Calculated properties

compound  symmetry  system  method  remark  average volume per atom [Å³/atom]  experimental value
orthorhombic ordered In0.5Ga0.5Te  I222  -  DFT (PBE)  -  30.9  -
orthorhombic InGaTeSe  Ima2  -  DFT (PBEsol)  -  26.6  -
rhombohedral PbZnSe2  R3m  -  PET-OMat-S (machine-learned potential)  -  31.0  -
HfZr2TiS8  P-42m  -  DFT (PBEsol)  -  19.4  -
monoclinic aluminum tantalate (AlTaO4)  P2/c  -  SevenNet-0 (machine-learned potential)  -  10.3  AlTaO4 (C2/m): volume 11.73 Å³/atom (diffraction)
hexagonal LuGaO3  P63/mmc  under uniaxial strain of -1.2% in the [1-100] direction  DFT (PBEsol)  -  11.7  -
orthorhombic strontium peroxide (SrO2)  Cmmm  under 4 GPa pressure  rev-vdW-DF2  -  13.8  SrO2 (I4/mmm) at ambient pressure: volume 13.76 Å³/atom (diffraction)
tetragonal ZrOS  P4/nmm  -  DFT (r2SCAN)  -  13.8  ZrOS (P213): volume 15.40 Å³/atom (diffraction)
MnZn4  Im-3m  -  DFT (PBE)  not the ground state  17.5  -
tetragonal ordered Sn0.125Si0.375Ge0.5  P-4m2  under uniaxial strain of -0.8% in the [001] direction  GFN1-xTB (tight binding)  -  24.1  -
rhombohedral Mn3Fe3GaSi  R3m  -  DFT (PBE)  doubtful  11.6  -
Hg2SnS3  P-3m1  -  PET-OMat-S (machine-learned potential)  -  22.5  -
TaVCo6  P-6m2  at 4 GPa  SevenNet-l3i5 (machine-learned potential)  -  11.3  -
tetragonal RuCuGa2  P4/mmm  under 6 GPa pressure  PET-OMat-S (machine-learned potential)  -  13.3  -
tetragonal Pb3SnTe4  P4/mmm  -  GFN1-xTB (tight binding)  -  28.9  -
monoclinic ordered W0.5Mo0.5S2  Cm  -  r2SCAN+D3(BJ)  -  17.9  -
zinc selenide (ZnSe)  -  (001) in-plane biaxial strain of +1.2%  WC  -  23.1  unstrained ZnSe (F-43m): volume 22.55 Å³/atom (diffraction)
AgNbO3  R-3  -  DFT (PBEsol)  -  13.2  AgNbO3 (Pbcm): volume 12.15 Å³/atom (292 K, diffraction)
distorted 1T-niobium ditelluride  -  -  PBE+D3(BJ)  -  25.0  volume 26.20 Å³/atom (diffraction)
tetragonal BaPbSn2O6  P4/mmm  -  MACE-MPA-0 (machine-learned potential)  -  14.3  -
HfZr3Cu2  P2/m  -  vdW-DF-cx  -  18.6  -
orthorhombic Ni2InSb  Pmn21  -  DFT (PBEsol)  -  16.0  -
trigonal PbSi7C8  P3m1  under uniaxial strain of +0.75% in the [0001] direction  PET-MAD-S 1.6 (machine-learned potential)  -  11.3  -
orthorhombic ordered CdS0.5Se0.5  Pmc21  -  DFT (LDA)  -  25.9  -